Calculated properties

crystal	symmetry	system	method	remark	result	expt.
SnPtRuSc	I-4m2, tetragonal	-	DFT (r2SCAN)	-	formation energy per atom -0.8 eV/atom	-
cubic Hf3N4	I-43d	Bi substituting for Hf, 1 in 12	vdW-DF-cx	-	calculated largest eigenvalue gap in the neighborhood of the Fermi level 0.360 eV; calculated energy of the lowest unoccupied state relative to the highest occupied state 0.000 eV	undoped Hf3N4 (I-43d): band gap 1.8 eV (at an unstated temperature, by x-ray absorption and emission)
Cs4RhO4	C2/m	-	DFT-LDA	-	net magnetization 0.3 μB/atom	-
Zn2HgBe3Te6	P3m1, trigonal	P substitutional on Te (P(Te)) (next to 3 Be and 1 Zn), 1 out of 18	DFT-LDA	-	calculated largest eigenvalue gap in the neighborhood of the Fermi level 0.800 eV; calculated energy of the lowest unoccupied state relative to the highest occupied state 0.000 eV	-
CdPb3Te4 (11-20) surface	R-3m, rhombohedral	9.0 Å thick	DFT (r2SCAN)	-	E_vac − E_VBM 5.0 eV	-
Hf3Zr2N5	Cm	neutral Zr vacancy (site 1 of 2), 30-atom cell, from the pure elements	PET-OMAD-S (machine-learned potential)	-	E_form 3.4 eV	-
Al3GaPAs3	Pmm2, orthorhombic	neutral antisite P on the Ga sublattice (P(Ga)), 32 atoms per supercell	DSH	doubtful	calculated largest eigenvalue gap in the neighborhood of the Fermi level 0.708 eV	-
GaPtCa (11-20) surface	P-6m2, hexagonal	6.4 Å thick	DFT (PBEsol)	-	calculated E_g 0.0 eV	-
Sr3BaS4 (110) surface	P4/mmm, tetragonal	15.2 Å thick	BEEF-vdW	-	electron affinity χ 2.2 eV	-
4H-SiC	-	Pb substitutional on Si (Pb(Si)) (site 1 of 2), 1 out of 36	LAK	doubtful: it includes the strain energy of another functional's geometry	substitutional energy 5.5 eV	-
body-centered tetragonal Pa	-	Y on a lattice site (Y(Pa)), 1 out of 32	DFT (r2SCAN)	-	lattice parameter along the a axis 3.933 Å; c 3.179 Å; ⟨d_NN⟩ (dopant site, 10-fold coordination) 3.251 Å; per-atom volume change ΔV/V_0 0.590 %	-
Al7NiTi4 (001) surface	Immm, orthorhombic	6.0 Å thick	HSEsol	-	work function φ 4.4 eV	-
Cu2SiSe3 (100) surface	Cmc21, orthorhombic	5.7 Å thick	HISS	doubtful: it includes the strain energy of another functional's geometry	surface energy per unit area 0.2 J/m²	-
CuPd8Si2 (001) surface	Immm, orthorhombic	11.4 Å thick	PBEsol+DMFT	-	calculated E_g 0.0 eV	-
Fe4Co3PtNi2	P4mm	(110) surface, 8.0 Å film	DFT (r2SCAN)	-	net magnetization 1.9 μB/atom	-
CaSrSSe	R3m, rhombohedral	neutral antisite S on the Se sublattice (S(Se)), 28 atoms per supercell	DFT (r2SCAN)	-	calculated largest eigenvalue gap in the neighborhood of the Fermi level 2.683 eV; calculated energy of the lowest unoccupied state relative to the highest occupied state 2.683 eV	-
ZnCuAs (110) surface	F-43m, cubic	8.1 Å thick	DFT (PBEsol)	-	calculated E_g 0.0 eV	-
PbMn2Br6	C2/m	-	DFT-LDA	-	atomic volume 28 Å³ per atom	-
NaKCsI3	C2/m, monoclinic	-	DFT (PBEsol)	-	atomic volume 43 Å³ per atom	-
Al4SrO7	C2/c, monoclinic	Se substitutional on Al (Se(Al)) (site 1 of 2), 1 out of 8	BEEF-vdW	doubtful	calculated largest eigenvalue gap in the neighborhood of the Fermi level 1.188 eV	Al4SrO7 (C2/c): optical gap 5.11 eV (powder, doped with 15% Dy3+, combustion synthesis, UV absorption)
Al4Nb2La (100) surface	I4/mmm, tetragonal	3.5 Å thick	HSE03	-	calculated E_g 0.0 eV	-
Cu2AuSbS4	I-42m, tetragonal	Ni substitutional on Au (Ni(Au)), 1 out of 4	AM05	doubtful: it includes the strain energy of another functional's geometry	substitutional energy -1.0 eV	-
PdPtFe2 (110) surface	P4/mmm, tetragonal	9.5 Å thick	DFT (r2SCAN)	-	net magnetization 1.8 μB/atom	-
FeTaTe2	P3m1, trigonal	2D slab, 3 ML	rVV10	-	net magnetization 0.2 μB/atom	-
Be2H3BO5	P1, triclinic	2D slab, 1-layer	r²SCAN+D3(BJ)	-	vertical height h between the lowest and highest atoms 5.027 Å; lattice parameter along the a axis 4.243 Å; cell parameter along the b axis 4.338 Å	-
NdH2O2Cl	P21/m	-	hybrid DFT (HSE06)	-	calculated largest eigenvalue gap in the neighborhood of the Fermi level 5.479 eV; calculated energy of the lowest unoccupied state relative to the highest occupied state 5.479 eV; maximum atom-resolved spin moment 2.905 Bohr magnetons	-
YSc5InN7	Cm	neutral Li interstitial, 28-atom cell	hybrid DFT (HSE06)	-	calculated largest eigenvalue gap in the neighborhood of the Fermi level 1.621 eV; calculated energy of the lowest unoccupied state relative to the highest occupied state 0.000 eV	-
Ir3MoHf4	Fmmm, orthorhombic	-	DFT (PBEsol)	-	calculated E_g 0.0 eV	-
L21 GaIr2Mn	-	Fe substitutional on Mn (Fe(Mn)), 1 out of 8	DFT (r2SCAN)	-	near-Fermi-level density of states (DOS, window half-width ≈ 0.4 eV) 0.458 states/eV per atom; degree of spin polarisation around E_F 82.05 %; total magnetic moment per cell 33.78 Bohr magnetons; maximum atom-resolved spin moment 3.763 Bohr magnetons	-
AlCuPt2	P4/mmm, tetragonal	Ga substitutional on Cu (Ga(Cu)), 1 out of 8	HSEsol	-	near-Fermi-level density of states (DOS, window half-width ≈ 0.4 eV) 0.173 states/eV per atom	-
Zn2Cd3MgO6	Pm, monoclinic	neutral vacant Cd site (Va(Cd)) (site 3 of 3), 24 atoms per supercell	DFT-LDA	-	calculated largest eigenvalue gap in the neighborhood of the Fermi level 0.351 eV; calculated energy of the lowest unoccupied state relative to the highest occupied state 0.000 eV	-
Ga4NiCo2Ir (11-20) surface	R-3m, rhombohedral	4.1 Å thick	DFT (r2SCAN)	-	work function φ 4.9 eV	-